cubic barium zirconate in Pm-3m, -0.8% strain applied along the [110] axis | vdW-DF-cx | average volume per atom 14.7 Å³ per atom [expt.: unstrained BaZrO3 (Pm-3m): volume 14.73 Å³/atom (diffraction)]